Computed values

formula; space group; system; measured; theory; remark; result
wurtzite AlAs; P63mc; (11-20) surface, 10.0 Å film; -; DFT-PBEsol; -; "average nearest-neighbor distance ⟨dNN⟩ 2.437 Å; film thickness measured between the outermost atomic centers 8.428 Å; separation of the closest pair of atoms 2.405 Å"
palladium ditelluride; -; (10-10)-cut slab, ≈11 Å thick, Te → I substitution at the outermost Te sites; -; DFT-r2SCAN; -; calculated VBM–CBM gap 0.00 eV
B3 beryllium sulfide; -; substitutional arsenic impurity at the sulfur site (As_{S}), dopant: As, 6.25%; -; mBJ; doubtful; total spin moment ms of the cell 1 μB
InAlN2; P3m1; -; -; PBE+D3; -; volume per atom 13.0 Å^3/atom
RuTiSr2O6; I4/m; substitutional fluorine impurity at the oxygen site (F_{O}) (6-fold site), dopant: F, 16.7%; -; DFT-PBEsol; -; "lattice constant a 5.520 Å; lattice constant c 7.974 Å; average of the 2 shortest interatomic distances from the doping site 2.138 Å; lattice volume change on a per-atom basis 2.540 %"
NbTi2N3; Immm; (010)-oriented surface, t_film = 8.6 Å; -; DFT-PBE; -; surface energy 1.27 J/m^2
TiGeO4; Cmmm; (010)-oriented surface, t_film = 9.6 Å; -; DFT-r2SCAN; -; electron affinity χ 6.61 eV
InGaP2; Pmn21; -; InGaP2 (alloy, F-43m): band gap = 1.9 eV (295 K); PBE+D3(BJ); -; calculated smallest valence-to-conduction band gap at the same k-point 1.022 eV
low cristobalite (silica); -; neutral vacant silicon site (Va_{Si}), 24-atom cell, O-rich growth conditions; -; DFT-PBEsol; -; formation enthalpy 7.39 eV
IrPtO4; P-3m1; Cl substituting for O (next to 3 Pt), under -1.6% of biaxial strain in the (0001) plane, 6.25% Cl; -; DFT (LDA); doubtful: it relaxed to a cell whose proportions differ from the given one's by over 8%; D(E) averaged from about 0.4 eV below to about 0.4 eV above EF 0.427 states/eV per atom
InYSSe2; R3m; 2D sheet, number of layers: 1; -; DFT (LDA); doubtful; IP 7.07 eV
BiAsF10; P4/m; -; -; PBE+D3; -; electron effective mass m* 1.27 mₑ
PtGa; P213; neutral Ga-on-Pt antisite, 32-atom cell; -; DFT-PBE; -; D(E) averaged from about 0.4 eV below to about 0.4 eV above EF 0.207 states/eV per atom
NiPdFeMn; P4mm; (110)-oriented surface, t_film = 7.6 Å; -; DFT-r2SCAN; -; WF 4.44 eV
SnPt2Se6; P-3m1; neutral Se vacancy (site 1 of 3), 36-atom cell, from the pure elements; -; rev-vdW-DF2; -; formation enthalpy 1.94 eV
ordered W0.5Mo0.5; Cmmm; (100)-oriented surface, t_film = 9.4 Å; -; DFT-PBEsol; -; "average nearest-neighbor distance ⟨dNN⟩ 2.640 Å; film thickness measured between the outermost atomic centers 7.574 Å; separation of the closest pair of atoms 2.603 Å"
SnGeSi; P3m1; substitutional thallium impurity at the tin site (Tl_{Sn}) (next to 4 Ge), 1 out of 8; -; rSCAN; -; D(E) averaged from about 0.4 eV below to about 0.4 eV above EF 0.125 states/eV per atom
2H delafossite copper indium oxide; -; neutral vacant copper site (Va_{Cu}), periodic cell with 32 atoms; -; DFT-PBEsol; doubtful; total spin moment ms of the cell 1.001 μB
SnGeSeTe; R3m; (010)-oriented surface, t_film = 4.2 Å; -; optB88-vdW; -; calculated smallest valence-to-conduction band gap at the same k-point 0.890 eV
ordered ZrSi0.5Ge0.5; Pmn21; substitutional gallium impurity at the silicon site (Ga_{Si}), dopant: Ga, 25%; -; WC; -; D(E) averaged from about 0.4 eV below to about 0.4 eV above EF 0.338 states/eV per atom
alpha-PbO; P4/nmm; sheet, 2 layers; -; DFT (LDA); -; electron affinity χ 2.60 eV
ZrCdAu6Se4S2; P1; -; -; DFT-PBEsol; -; volume per atom 23.5 Å^3/atom
barium stannate; Imma; -; BaSnO3 (Pm-3m): volume = 13.87 Å³/atom (diffraction); SevenNet-l3i5 (machine-learned potential); -; volume per atom 14.7 Å^3/atom
Mo4SSe3Te4; P3m1; Bi substituting for Te (site 3 of 4), 1 in 12; -; DFT (LDA); doubtful; "total spin moment ms of the cell 0.000 μB; largest local magnetic moment (spin contribution) 0.000 μB"
HfSTe; P3m1; 2D sheet, 3 layers thick; -; DFT (LDA); -; D(E) averaged from about 0.2 eV below to about 0.2 eV above EF 0.248 states/eV per atom
Si2GeO6; C222; -; -; HSE06@PBE; -; calculated VBM–CBM gap 6.40 eV
tungsten ditelluride; -; substitutional molybdenum impurity at the tungsten site (Mo_{W}) in a sheet, 1 out of 12; -; SevenNet-0 (machine-learned potential); -; substitution energy E_sub -0.54 eV
wurtzite magnesium selenide; -; (11-20)-oriented surface, t_film = 4.2 Å; -; revTPSS; -; electron affinity χ 2.99 eV
Tl2As2SnS6; P-3; neutral vacant sulfur site (Va_{S}), vs. pure elements, 33 atoms/cell; -; DFT-PBE; -; formation enthalpy 1.14 eV
yttrium orthoaluminate; R-3c; -; YAlO3 (P63/mmc): volume = 12.34 Å³/atom (diffraction); DFT-PBEsol; -; volume per atom 10.1 Å^3/atom
ordered Mg0.5Zn0.5Se; P3m1; (11-20)-oriented surface, t_film = 4.1 Å; -; PW91; -; electron affinity χ 3.25 eV
Zr3SiO8; Cmmm; neutral vacant zirconium site (Va_{Zr}) (site 1 of 2), periodic cell with 24 atoms; -; DFT-r2SCAN; -; "calculated largest spacing between adjacent energy levels near the Fermi level 2.077 eV; calculated gap between the highest occupied and lowest unoccupied levels 0.000 eV"